DFT-HSE06 run on CsCl-type AuCs [Pm-3m] finished: computed Eg (direct) = 1.82 eV, computed band gap including spin-orbit coupling = 1.14 eV; vs expt.: band gap = 2.5 eV
r2SCAN+rVV10 run on RbZnSb [P63/mmc] finished: computed Eg (direct) = 0.94 eV
DFT-HSE06 run on TiPdF6 [Fm-3m] finished: computed Eg (direct) = 4.39 eV
DFT-HSE06 run on Fe2CuAgSe4 [I-4] finished: computed Eg (direct) = 1.51 eV, computed band gap including spin-orbit coupling = 1.42 eV, ρ = 5.37 g/cm3, decomposition energy ΔEd (compound minus competing phases) = 22 meV/atom